Calculated properties

tetragonal LLF by vdW-DF3-opt2 => bulk modulus 90 GPa [experiment: bulk modulus 85 GPa (scheelite, 298 K, Birch-Murnaghan fit, synchrotron powder XRD)]
sursassite Mn2Al3Si3O11(OH)3 by BEEF-vdW (remark: in its own antiferromagnetic order) => magnetic moment 0.00 μB/atom
CsTmCdTe3 (Cmcm, #63) by HSE06 (remark: 4f levels left out) => calculated least direct gap 2.30 eV [experiment: band gap 2.01 eV (orthorhombic)]
SnP2S6 (R3, #146), at the r2SCAN+rVV10 geometry by B3LYP (remark: it relaxed far from the starting structure) => calculated least direct gap 2.68 eV
Gd2CuO4 (I4/mmm) by r2SCAN+D4 (remark: in its own antiferromagnetic order) => magnetic moment 0.00 μB/atom
tetragonal bismuth oxide bromide (P4/nmm, #129) by r2SCANh (remark: without LO-TO splitting) => highest zone-center phonon 487 cm-1
pyrite-type MnSe2 (Pa-3) by revPBE+D3 (remark: D3 may have made this false) => volume 18.6 Å³/atom [experiment: volume 22.02 Å³/atom (diffraction)]
gillespite I (BaFeSi4O10) by r2SCAN+D4 => isotropic shear modulus 28.5 GPa, isotropic Young's modulus 77.6 GPa, isotropic Poisson's ratio 0.359, elastic constant C11 164 GPa, elastic constant C12 103 GPa, elastic constant C13 63.1 GPa